Ti4CuGaN2 (No. 187), (11-20) surface, 4.4 Å thick film by HSE06 (remark: doubtful: it includes the strain energy of another functional's geometry) → surface energy 2.21 J/m2
Y8Sb3Te4S (R-3m), Sn substituting for Sb, 1 in 6 by r2SCAN+rVV10 → substitution energy 0.80 eV
NaTl2CrCl6 (P-3m1), (11-20) surface, 13.8 Å film by r2SCAN+rVV10 (remark: doubtful: it includes the strain energy of another functional's geometry) → surface energy 0.18 J/m2
Cu5ZnO8 (F-43m), neutral Cu vacancy (4-fold site), 28-atom cell by HSE06 → density of states within about 0.4 eV of the Fermi level 0.220 states/eV per atom, spin polarisation near the Fermi level -22.35 %, net spin moment of the cell 16.97 μB, largest spin moment on one atom 1.072 μB
Ga7P4AsSb2 (No. 8), neutral As antisite on the Sb site (AsSb) (site 2 of 2), 28-atom cell, chemical potentials of the pure elements by PBEsol (remark: doubtful: it relaxed to a cell whose proportions differ from the given one's by over 8%) → defect formation energy -0.54 eV
ScPt2Ag (No. 139) by vdW-DF-C09 → density of states within about 0.4 eV of the Fermi level 0.359 states/eV per atom
IrRh2Al8 (No. 1), neutral Al-site vacancy (VAl) (site 4 of 8), 33-atom simulation cell by PBEsol+DMFT → largest lasting moment of a d shell in the paramagnet 0.044 μB, largest instantaneous moment of a d shell 1.116 μB
Nb3Au2, (110) film, about 10 Å thick by HSE06 → work function 4.69 eV
WMoCrC3 (No. 38) by r2SCAN → density of states within about 0.4 eV of the Fermi level 0.241 states/eV per atom, shear modulus (Hill average) 259.1 GPa, Young's modulus (Hill average) 628.9 GPa, Poisson's ratio (Hill average) 0.214, longitudinal speed of sound in a polycrystal 8.239 km/s, transverse speed of sound in a polycrystal 4.971 km/s
InGaP2 (No. 166), neutral In-site vacancy (VIn), 32-atom cell, chemical potentials of the pure elements by AM05 (remark: doubtful: it includes the strain energy of another functional's geometry) → defect formation energy 2.09 eV
Pt3Al (No. 140), Fe on the Al site (FeAl), 1-in-8 replacement by HSE06 (remark: doubtful) → net spin moment of the cell 5.069 μB
ScPt2Zn (No. 123), (1 1 0) surface, 7.0 Å thick film by HSE06 → calculated band gap 0.00 eV
MgAlB4 (No. 191) by r2SCAN → lattice constant a 3.029 Å, lattice constant c 6.703 Å, density 2.947 g/cm³, mean distance to the nearest neighbour 1.974 Å, shortest distance between two atoms 1.749 Å; vs experiment: a = 3.044, c = 6.712 Å (16 K, synchrotron X-ray powder diffraction)
Sr3CuSn3 (No. 2) by r2SCAN → density of states within about 0.4 eV of the Fermi level 0.314 states/eV per atom
MoWCo4Ni2 (No. 65) by EAM (force field) (remark: doubtful: it relaxed to a cell whose proportions differ from the given one's by over 8%) → volume 12.1 Å³/atom
Hf6C5O (No. 12), (0 1 0) surface, 14.6 Å thick film by HSE06 → density of states within about 0.2 eV of the Fermi level 0.221 states/eV per atom
CoAgAl2 (No. 225), neutral Co antisite on the Ag site (CoAg), 32-atom simulation cell by mBEEF → density of states within about 0.4 eV of the Fermi level 0.565 states/eV per atom
zinc-blende SiGe, Na on the Si site (NaSi), 1-in-27 replacement by vdW-DF-cx → calculated gap between filled and empty levels 0.000 eV
Ta2RhCo (No. 47) by r2SCAN → elastic Debye temperature 249.2 K
Sc2GeSb2Te7 (No. 164), Br on the Te site (BrTe) (next to 3 Sc), 1-in-21 replacement by r2SCAN+rVV10 (remark: doubtful) → net spin moment of the cell 1 μB, largest spin moment on one atom 0.205 μB
Ag3Ga2AlSe6 (No. 82) by HSE06 (remark: doubtful: it includes the strain energy of another functional's geometry) → energy of formation -0.65 eV/atom
Fe4Co3Ni9 (No. 166) by optB88-vdW → density of states within about 0.4 eV of the Fermi level 0.893 states/eV per atom, spin polarisation near the Fermi level -46.43 %, largest spin moment on one atom 2.765 μB
Li2MnZrSe4 (P2/m), neutral Mn-on-Li antisite (site 1 of 2), 32-atom cell, from the pure elements by MACE-MPA-0 (machine-learned potential) (remark: not the ground state) → defect formation energy 1.89 eV
Ti6NbBi (No. 38), neutral He at an interstitial site (He_i), 32-atom cell, chemical potentials of the pure elements by PBEsol → defect formation energy 2.35 eV
SnSi3C2Ge2 (No. 42), neutral Ge antisite on the Sn site (GeSn), 32-atom simulation cell by HSE06 (remark: doubtful: the cells may differ in a second way, such as a distortion that only some of them made, so their differences needn't come from the stated change) → density of states within about 0.4 eV of the Fermi level 0.173 states/eV per atom
YCo4Sn2Ge4 (I-42m), (001) surface, 8.3 Å film by LDA → density of states within about 0.2 eV of the Fermi level 0.611 states/eV per atom
PdNiGe (No. 129), Fe on the Ni site (FeNi), with 25% iron by r2SCAN → lattice constant a 3.616 Å, lattice constant c 6.278 Å, mean distance from the doped site to its 12 nearest neighbours 2.618 Å, change in volume per atom 1.401 %
CrCoGe (No. 194), Si on the Ge site (SiGe), 1-in-12 replacement by rVV10 → density of states within about 0.4 eV of the Fermi level 1.062 states/eV per atom, spin polarisation near the Fermi level 13.38 %, net spin moment of the cell 29.41 μB, largest spin moment on one atom 1.961 μB
Pd2Sn4Sb (No. 166), Cu on the Pd site (CuPd), 1-in-8 replacement by HSE06 → substitution energy 1.33 eV
antimony phosphide (SbP) (No. 2), 2D slab, 4 monolayers by rVV10 → calculated band gap 0.00 eV
Ta4Co3 (No. 191), neutral B at an interstitial site (B_i), Co-rich environment, 28 atoms per supercell by r2SCAN+rVV10 → defect formation energy 0.32 eV
HfZrTa2Se8, neutral Se vacancy (next to 1 Ta and 2 Zr) in a sheet, 36-atom cell by PBEsol → density of states within about 0.4 eV of the Fermi level 0.321 states/eV per atom